Hf₂GaBi₃ (space group P4̄m2, #115); DFT-r2SCAN; DOS within ~0.4 eV of E_F: 0.413 states/eV per atom
Ti4AuInN2 (space group P-6m2); DFT-r2SCAN; DOS within ~0.4 eV of E_F: 0.495 states/eV per atom
Sn₃Si₅ (space group P3m1, #156), neutral tin vacancy defect (VSn) (next to 4 Sn), 32 atoms per supercell; DFT-r2SCAN (remark: doubtful); DOS within ~0.4 eV of E_F: 0.204 states/eV per atom
YbPdCu4 (space group F-43m), Y substituting for Yb, 1 in 4; SOGGA11; DOS within ~0.4 eV of E_F: 0.367 states/eV per atom
V₁₅W (space group Cmmm, #65); r2SCAN+D3(BJ)-ATM+SOC; DOS within ~0.4 eV of E_F: 1.540 states/eV per atom
Ti5MnIr6 (space group Immm); DFT-r2SCAN; DOS within ~0.4 eV of E_F: 0.585 states/eV per atom; spin polarisation near the Fermi level: -15.20 %; max. atomic spin moment m_s: 3.861 μB
BaCu₂P₂ (space group Cmme, #67); DFT-PBEsol (remark: doubtful: it relaxed to a cell whose proportions differ from the given one's by over 8%); DOS within ~0.4 eV of E_F: 0.345 states/eV per atom
Co₃Al₃Si (space group R3̄m, #166), bismuth at the silicon position (BiSi), 1/4 substitution; DFT-PBEsol; DOS within ~0.4 eV of E_F: 0.606 states/eV per atom; spin polarisation near the Fermi level: -3.42 %; max. atomic spin moment m_s: 0.277 μB
BaPt₄Ge₁₂ (space group Im3̄, #204); mBEEF; DOS within ~0.4 eV of E_F: 0.484 states/eV per atom
γ′-Ni₃Al (space group Pm3̄m, #221); DFT (LDA); DOS within ~0.4 eV of E_F: 1.048 states/eV per atom; spin polarisation near the Fermi level: -17.36 %; max. atomic spin moment m_s: 0.189 μB; vs observed: ordered moment 0.075 μB (cubic Cu3Au type (L1_2), for Ni, magnetisation)
BaCaO₂₀ (space group I4/mmm, #139); rev-vdW-DF2; DOS within ~0.4 eV of E_F: 0.871 states/eV per atom
PdNb₂S₆ (space group C2/m, #12), bismuth at the sulfur position (BiS) (site 2 of 3), 1/18 substitution; r2SCAN+D3(BJ)-ATM; DOS within ~0.4 eV of E_F: 0.248 states/eV per atom
Sr₂Rh₄InAs₃ (space group C222, #21), platinum at the rhodium position (PtRh) (site 2 of 3), 1/12 substitution; DFT-HSE06; DOS within ~0.4 eV of E_F: 0.434 states/eV per atom
TiAu₄Zn₃ (space group P4/mmm, #123), copper at the gold position (CuAu), 1/16 substitution; optB88-vdW; DOS within ~0.4 eV of E_F: 0.506 states/eV per atom
1T-PdTe₂; rev-vdW-DF2; DOS within ~0.4 eV of E_F: 0.494 states/eV per atom
Mg₃Zr (space group P4/mmm, #123), neutral hydrogen interstitial (Hᵢ), 32 atoms per supercell; vdW-DF-C09; DOS within ~0.4 eV of E_F: 0.556 states/eV per atom
La₂Y₃ScTe₆ (space group C2/m, #12), bismuth at the yttrium position (BiY) (site 2 of 2), dopant: Bi, 16.7%; DFT-PBEsol; DOS within ~0.4 eV of E_F: 0.618 states/eV per atom
Hf2ReS3Se2Te (space group Cm); DFT-PBEsol; DOS within ~0.4 eV of E_F: 0.253 states/eV per atom
TiPd₆Ni (space group P4/mmm, #123), neutral palladium vacancy defect (VPd) (site 2 of 2), 32 atoms per supercell; DFT-PBEsol (remark: doubtful); DOS within ~0.4 eV of E_F: 1.157 states/eV per atom; spin polarisation near the Fermi level: 0.22 %; max. atomic spin moment m_s: 0.645 μB
Ba₈AuN₂ (space group P1̄, #2), carbon at the nitrogen position (CN), 1/6 substitution; AM05; DOS within ~0.4 eV of E_F: 0.593 states/eV per atom
ZrRhAs (space group P31m, #157), neutral rhodium vacancy defect (VRh), 27 atoms per supercell; DFT-HSE06; DOS within ~0.4 eV of E_F: 0.313 states/eV per atom
La₂Ag₃Zn₄In (space group P4̄m2, #115), neutral lanthanum-on-zinc antisite defect (LaZn) (site 1 of 3), 30 atoms per supercell; r2SCAN+D4+SOC; DOS within ~0.4 eV of E_F: 0.629 states/eV per atom
VW₂CN₂ (space group P3m1, #156), neutral oxygen interstitial (Oᵢ), 24 atoms per supercell; rSCAN; DOS within ~0.4 eV of E_F: 0.343 states/eV per atom
PdSbF₆ (space group Fm3̄m, #225), neutral palladium vacancy defect (VPd), 32 atoms per supercell; r2SCAN+SOC; DOS within ~0.4 eV of E_F: 0.464 states/eV per atom
Ba₂La₆Te₅S₃ (space group Imm2, #44); DFT-PBEsol; DOS within ~0.4 eV of E_F: 0.519 states/eV per atom; mixing energy relative to BaLa₃Te₄ and BaLa₃S₄ in the Cmmm structure: 96.91 meV per atom
CaPdRhGe₂ (space group I4̄m2, #119), neutral rhodium vacancy defect (VRh), 25 atoms per supercell; DFT-PBEsol; DOS within ~0.4 eV of E_F: 0.478 states/eV per atom
Ti₅Ru₄Pd (space group P4/mmm, #123), neutral titanium vacancy defect (VTi) (site 2 of 3), 40 atoms per supercell; DFT-r2SCAN; DOS within ~0.4 eV of E_F: 0.576 states/eV per atom
HfSe3 (space group P21/m); rev-vdW-DF2 (remark: doubtful); DOS within ~0.4 eV of E_F: 0.160 states/eV per atom
LaIr₂Al₃ (space group Cmcm, #63), neutral aluminum-on-lanthanum antisite defect (AlLa), 24 atoms per supercell; OFR2; DOS within ~0.4 eV of E_F: 0.443 states/eV per atom
Sc₂CoSiGe (space group C2/m, #12); DFT-r2SCAN; DOS within ~0.4 eV of E_F: 0.599 states/eV per atom
Sr2CuNi3Sb4 (space group C222), Pt substituting for Ni (5-fold site), 1 in 9; DFT-PBEsol; DOS within ~0.4 eV of E_F: 0.481 states/eV per atom
HfTi₃Ga₂Si₄ (space group Cm, #8); DFT-PBEsol; DOS within ~0.4 eV of E_F: 0.507 states/eV per atom; mixing energy relative to Hf₂GaSi₂ and Ti₂GaSi₂ in the Immm structure: 10.84 meV per atom